First-principles data

In2AlBN4 in Cm, on the lattice of Ga2AlBN4
functional: AM05
m_h* (harmonic average over directions): 1.138 m0

orthorhombic ordered Ge0.25Si0.75O2 in #71, +2.25% biaxial strain in the (001) plane, other dimensions held
functional: rigid-ion Morse (force field)
E_strain: 19.82 meV per atom
mean in-plane stress σ_∥ (positive = tensile): 15.54 GPa

trigonal ordered Al0.5Ga0.5N in #156
functional: SCAN
m_h* (harmonic average over directions): 0.716 m0

alpha-cristobalite SiO2
functional: PBE0@PBE
calculated smallest valence-to-conduction band gap at the same k-point: 8.173 eV
measured: SiO2 (P42/mnm): optical gap 8.75 eV (single crystal, 290 K, optical absorption threshold)

rhombohedral InGaS3 in #161, +3% shear strain between [11-20] and [1-100]
functional: HSE06@PBE
remark: doubtful: the step to a band edge, which was taken from another method's bands, may not hold here
calculated band gap: 0.93 eV
measured: unstrained InGaS3 (P61): band gap 2.73 eV (imaging spectroscopic ellipsometry)

LiAg7 in Fm-3m
functional: DFT (PBEsol)
Hill-averaged Poisson ratio: 0.340
longitudinal sound velocity v_l (polycrystalline): 3.953 km/s
v_t (polycrystal): 1.947 km/s
Θ_D (elastic): 256.4 K

cubic perovskite NaNbO3
functional: HSE06@PBE
calculated band gap: 3.48 eV
measured: optical gap 3.29 eV (cubic, powder, polymerised gel synthesis, UV-visible absorption)

orthorhombic ordered GaAs0.5Sb0.5 in #25
functional: DFT (PBEsol)
calculated density: 6.739 g/cm3
mean distance to the closest neighbouring atom: 2.702 Å
unit-cell edge length a: 5.198 Å
unit-cell edge length b: 5.287 Å
length of lattice vector c: 3.014 Å
average distance from the Ga site to its first coordination shell: 2.870 Å

VS2, 2D sheet
functional: DFT (LDA)
remark: doubtful
density of states within about 0.2 eV of the Fermi energy: 0.792 states/eV per atom
maximum local spin moment: 0.000 μ_B

NdOCl in Cmme, +1% uniaxial strain along [100]
functional: DFT (PBE)
maximum local spin moment: 2.826 μ_B
E_strain: 0.602 meV per atom
tension-positive uniaxial stress: 1.130 GPa

tetragonal NiAg3 in #123, -1.5% uniaxial strain along [110]
functional: DFT (LDA)
lowest zone-center optical phonon frequency (negative if imaginary): 95.17 cm^-1

rhombohedral Ge3Si11 in #160
functional: SevenNet-l3i5 (machine-learned potential)
arithmetic mean of the Voigt and Reuss shear moduli: 43.58 GPa
VRH-averaged elastic modulus E: 111.9 GPa
C11: 150.6 GPa
C12: 59.33 GPa
C13: 51.55 GPa
C33: 151.6 GPa